B1WC run on YBO2Se (space group Cmc21), -1.2% uniaxial strain along [010] finished: computed bandgap = 3.34 eV; vs observed: unstrained YBO2Se (Cmc21): band gap 3.45 eV (optical)
r2SCAN run on Sr2La2NiW2O12 (space group R-3m) finished: computed bandgap = 2.53 eV
PBEsol run on manganese orthotellurate (space group R-3) finished: computed bandgap = 0.00 eV; vs observed: optical gap 2.6 eV (from a plot for an indirect gap, at room temperature, by diffuse reflectance, on a powder)
HSE06 run on copper niobium selenide (CuNbSe3) (space group C2/m) finished: computed bandgap = 0.43 eV
PBEsol+SOC run on Mn-Fe-In compound Mn2Fe5In (space group I4/mmm) finished: computed bandgap = 0.00 eV
LDA run on zinc metasilicate (space group Ibam) (remark: doubtful: a label or description may not fit the structure that was computed) finished: computed bandgap = 3.40 eV
r2SCAN run on triclinic copper tungstate (space group P-1), +2.4% biaxial strain in the (001) plane finished: computed bandgap = 0.00 eV; vs observed: unstrained CuWO4 (triclinic, wolframite-related, P-1): band gap 2.3 eV (300 K, optical absorption)
optB88-vdW run on Ni-Cu-Al compound NiCuAl2 (space group P4/mmm), +1% biaxial strain in the (001) plane finished: computed bandgap = 0.00 eV
HSE06 run on palladium silver fluoride (PdAgF4) (space group C2/m) finished: computed bandgap = 0.00 eV
HSE06 run on Ge2C3 (space group C2/m) finished: computed bandgap = 1.34 eV
HISS+SOC run on LaAu2Li2 (space group I4/mmm) finished: computed bandgap = 0.00 eV
rVV10 run on C10H12N2 (space group P21/c), at 1 GPa finished: computed bandgap = 3.74 eV
LDA run on barium copper bismuth arsenide (Ba2Cu2BiAs) (space group P-6m2), P-6m2 order with 50% unlike pairs finished: computed bandgap = 0.00 eV
PBEsol+DMFT run on rubidium manganese antimonide (RbMnSb) (space group P4/nmm) finished: computed bandgap = 0.76 eV
HSE06 run on Ta6CP5 (space group Amm2) finished: computed bandgap = 0.00 eV
HSE06 run on Cd-Pd-Ga-Al compound Cd4Pd2GaAl (space group P-6m2) finished: computed bandgap = 0.00 eV